{"compound": "Ge1 Sc2 Sn1", "space_group": "C2/m", "method": "r²SCAN", "calculated energy band gap [eV]": 0.0}
{"compound": "defect stannite zinc gallium selenide", "experimental value": "band gap 2.44 eV (defective stannite, single crystal, 0 K, temperature-dependent optical absorption)", "method": "HSE", "calculated energy band gap [eV]": 2.1}